crystal; space group; system; theory; remark; result; experiment
BiSe; F-43m; -; PBE+D3(BJ); -; "density 6.341 g/cm³; mean NN distance 2.904 angstrom; unit cell dimension a 6.706 angstrom; shortest interatomic distance involving Bi 2.904 angstrom"; BiSe (nevskite, P-3m1): density 8.31 g/cm³
Heusler Ru2FeSi; -; -; r²SCAN; -; total magnetic moment per atom 1.02 μB/atom; -
SnO2; -; 2D sheet, uniaxial strain of +2% in the sheet plane, transverse to the shortest primitive vector, no Poisson relaxation; vdW-DF2; -; electron affinity χ 6.85 eV; -
Rb3FeCo2F9; P63/mmc; -; r²SCAN; -; max. atomic spin moment m_s 3.770 μ_B; -
HfPtS2Se2; P2/m; -; MACE-MPA-0+D3(BJ) (machine-learned potential); without LO-TO splitting; top zone-centre optical mode 305 1/cm; -
FeLa2BiO6; R-3; -; MACE-MPA-0 (machine-learned potential); -; lowest q = 0 optical phonon frequency ν_opt (minus sign if imaginary) 83.19 1/cm; -
ordered Cd0.5Mg0.5S0.5Se0.5; P3m1; -; B3LYP; -; theoretical band gap E_g 2.60 eV; -
ordered Sc0.5In0.25Ga0.25N; P2/m; -; DFT-LDA; -; volume per atom 10.9 Å3/atom; -
In6PAs5; Pm; +1.5% shear deformation between [001] and [100]; GGA-PBEsol; -; "strain energy 0.444 meV/atom; stress in shear 0.348 GPa"; -
PtGe2; I4/mmm; -; rSCAN; -; "density of states within about 0.2 eV of the Fermi energy 0.482 states/eV per atom; ⟨v_F⟩ 7.211 10⁵ m/s"; -
GeSiO4; P21/c; -; HSE06@PBE; -; theoretical minimum direct energy gap 4.716 eV; -
AuIn2; Fm-3m; -; GGA-PBE; -; C44 19.22 GPa; -
InAlO3; P63/mmc; +2% biaxial strain in the (0001) plane; r²SCAN; -; volume per atom 11.1 Å3/atom; -
Zn2SSe; P3m1; -; GGA-PBE; -; conduction-band effective mass 0.14 m_0; -
TiSn2SiO8; P3m1; -; MS2; -; theoretical minimum direct energy gap 3.411 eV; -
chalcopyrite CuInSe2; -; -; GGA-PBEsol; -; volume per atom 24.1 Å3/atom; volume 24.30 Å³/atom (293 K, diffraction)
wurtzite MgO; -; -; DFT-LDA; -; theoretical minimum direct energy gap 3.377 eV; MgO (rock salt, Fm-3m): band gap 7.7 eV
CdPtCl6; R-3; -; GGA-PBE; -; B_0 37 GPa; -
6H-CdI2; P-3m1; -1.5% biaxial strain in the (0001) plane; DFT-LDA; -; theoretical minimum direct energy gap 2.082 eV; CdI2 (P63mc): smallest direct gap 3.8 eV (at an unstated temperature, by optical reflectivity, on a single crystal)
MnFePtNi; Pmm2; (010) in-plane biaxial strain of +2%; GGA-PBE; doubtful; total magnetic moment per atom 0.00 μB/atom; -
SnSi2; P3m1; -; MS2; -; theoretical minimum direct energy gap 0.646 eV; -
MoW6Co; P-6m2; -; vdW-DF-cx; -; theoretical band gap E_g 0.00 eV; -
ordered AlP0.75As0.25; Amm2; -; GGA-PBE; -; ΔH_f -0.59 eV/atom; -
rhombohedral BiAlO3; R3c; -2.25% (0001) biaxial strain, out-of-plane dimension fixed; PET-OMAD-S+D3(BJ) (machine-learned potential); -; "strain energy 16.42 meV/atom; average in-plane stress (tensile positive) -11.38 GPa"; -
LaScO3; P-3m1; -; PET-OMat-S (machine-learned potential); -; lowest q = 0 optical phonon frequency ν_opt (minus sign if imaginary) 67.46 1/cm; -
Ti2NbVN4; C2/m; (100) in-plane biaxial strain of -0.8%; r²SCAN; -; "unit cell dimension a 10.09 angstrom; lattice constant b 2.982 angstrom; unit-cell parameter c 5.166 angstrom; density 6.412 g/cm³; mean NN distance 2.068 angstrom; shortest Nb–X distance (X in the first shell) 2.140 angstrom"; -
Cu3In2GaSe6; P-4m2; +1% biaxial strain in the (001) plane, other dimensions held; GGA-PBEsol; -; "strain energy 1.838 meV/atom; average in-plane stress (tensile positive) 1.343 GPa"; -
MnP-type PdGe; Pnma; -2.25% uniaxial strain along [001], other dimensions held; GGA-PBE; -; "strain energy 5.155 meV/atom; stress along the uniaxial loading direction (positive for tension) -4.359 GPa"; -
WSeTe; -; 2D sheet; GGA-PBEsol; -; mean in-plane stiffness (2D Young's modulus) 110.7 N/m; -
ordered Hf0.25Ti0.25Zr0.5O2; P-42m; -1% strain applied along the [001] axis; optB88-vdW; -; "strain energy 1.142 meV/atom; stress along the uniaxial loading direction (positive for tension) -3.189 GPa"; -
FeB-type HfSi; Pnma; +2.4% (100) biaxial strain, out-of-plane dimension fixed; RPBE; -; theoretical band gap E_g 0.00 eV; -
AlN; -; +0.8% strain applied along the [11-20] axis; GGA-PBE; -; mean electronic dielectric constant ε_∞ 4.530; unstrained AlN (P63mc): electronic permittivity 4.6